Calculated properties

Compound & Symmetry & System & Theory & Remark & Result & experiment \\
\hline
Zn3SeTe2 & I4/mmm & - & DFT (PBEsol) & - & average volume per atom 21.4 Å3/atom & - \\
Cs2SeBr6 & Fm-3m & - & SCAN & - & calculated Eg (direct) 2.350 eV & - \\
TaW3Si8 & Cmmm & - & TPSS & doubtful: it includes the strain energy of another functional's geometry & ΔHf -0.42 eV per atom & - \\
Si7C & P-43m & -3% (001) biaxial strain & DFT-LDA & - & calculated bandgap 0.00 eV & - \\
SrCaRu2O6 & I-42m & -3% [110] uniaxial strain & DFT (PBEsol) & - & magnetic moment per atom 0.30 μ_B/atom & - \\
Sr2GaTaO6 & I4/m & - & DFT (PBEsol) & - & a-axis lattice constant 5.541 Å; c-axis length 7.932 Å; density 7.116 g/cc; average nearest-neighbour interatomic distance 2.103 Å & a = 5.577 Å (X-ray powder diffraction) \\
LaYTa2O8 & P2 & +2% (010) biaxial strain & DFT (PBEsol) & - & a-axis lattice constant 5.302 Å; unit-cell edge length b 5.444 Å; c-axis length 5.486 Å; density 7.581 g/cc; average nearest-neighbour interatomic distance 2.007 Å; d_min(Ta–first shell) 1.877 Å & - \\
1T-SnSe2 & - & - & PBE+D3(BJ) & - & c33 30.86 GPa; c44 10.77 GPa & - \\
Ni2GaAl & P4/mmm & +2% (110) biaxial strain & DFT-LDA & - & average volume per atom 11.5 Å3/atom & - \\
B2 AuMg & - & - & PET-OMat-S (machine-learned potential) & without LO-TO splitting & top zone-centre optical mode 188 cm-1 & - \\
TiCo & Pm-3m & fixed TiOs cell & DFT (PBEsol) & - & electronic density of states near the Fermi level (within about 0.2 eV) 0.950 states/eV per atom; mean Fermi speed 3.181 10⁵ m/s; spin polarization near the Fermi level 41.67 %; Hill shear modulus 53.08 GPa; isotropic Young's modulus in the Voigt–Reuss–Hill (VRH) scheme 135.9 GPa; c11 183.1 GPa & unstrained TiCo (Pm-3m): shear modulus 54 GPa, Young's modulus 143 GPa, C11 203 GPa (rectangular parallelepiped resonance) \\
SrCaF4 & P4/mmm & - & PET-MAD-S 1.6 (machine-learned potential) & - & min. optical phonon freq. at Γ (imag. as negative) 150.1 cm-1 & - \\
monoclinic WO3 & P21/c & - & DFT-LDA & - & calculated bandgap 1.20 eV & band gap 2.7 eV \\
TiTaNb2Co8 & R3m & - & PET-OMat-S (machine-learned potential) & - & ΔHf -0.21 eV per atom & - \\
GeTiO4 & Cmmm & fixed GeSiO4 cell & DFT (PBEsol) & - & min. optical phonon freq. at Γ (imag. as negative) -127.1 cm-1; mean clamped-ion dielectric constant 5.583 & - \\
AuSbS2 & C2/m & at 1 GPa & optB88-vdW & - & N(EF) 0.228 states/eV per atom; mean Fermi speed 8.010 10⁵ m/s & - \\
RbCeOSe & Pmm2 & - & DFT (PBEsol) & - & average volume per atom 30.5 Å3/atom & - \\
RuWO5 & I4mm & under 3 GPa & DFT (PBE) & - & magnetic moment per atom 0.13 μ_B/atom & - \\
MgSn3O4 & - & sheet & PBEsol+U & doubtful & hole eff. mass (directional harmonic avg.) 6.926 m0 & - \\
Ru2NiSi6 & I4/mmm & - & PET-OMat-S (machine-learned potential) & - & c44 45.23 GPa; Voigt-Reuss-Hill Poisson ratio ν_VRH 0.413; isotropic aggregate VP 6.155 km/s; shear sound speed (polycrystalline) 2.371 km/s; ΘD (elastic) 327.3 K & - \\
HfNb2O6 & C222 & - & PET-OMat-S (machine-learned potential) & without LO-TO splitting & top zone-centre optical mode 895 cm-1 & - \\
TiTa2NbC4 & Cm & - & DFT (PBEsol) & - & ΔHf -0.76 eV per atom & - \\
CsBi2 & Fd-3m & - & r2SCAN+D4 & - & average volume per atom 38.6 Å3/atom & - \\
Ta2W3MoN6 & P3m1 & +3% biaxial strain in the (11-20) plane, other dimensions held & r2SCAN+rVV10 & - & electronic density of states near the Fermi level (within about 0.4 eV) 0.641 states/eV per atom & - \\
Zr3Ti3C4 & P3m1 & - & r2SCAN meta-GGA & - & calculated bandgap 0.00 eV & - \\
LaYAl2O6 & R32 & - & LAK & doubtful & hole eff. mass (directional harmonic avg.) 1.062 m0 & - \\
ZrTi2SnS8 & P2 & - & DFT-LDA & doubtful: it includes the strain energy of another functional's geometry & ΔHf -1.21 eV per atom & - \\
Y2GeSnO7 & Cm & -0.75% (010) biaxial strain & DFT (PBE) & doubtful & hole eff. mass (directional harmonic avg.) 2.380 m0 & - \\
Bi2S3 & - & sheet & HSE06@PBE & - & calculated Eg (direct) 2.016 eV & - \\
GePbC2 & R3m & - & rev-vdW-DF2 & - & electronic density of states near the Fermi level (within about 0.2 eV) 0.376 states/eV per atom; mean Fermi speed 4.967 10⁵ m/s & - \\
SnSiGe2 & P-4m2 & +2% (001) biaxial strain & DFT-LDA & - & energy difference ΔE with respect to the unstrained lattice 6.560 meV/atom; mean in-plane stress σ∥ (positive = tensile) 2.104 GPa & - \\
Ni3SO6 & R3 & alternating spin-up and spin-down (10-10) planes & PBEsol+U & - & magnetic moment per atom 0.00 μ_B/atom & - \\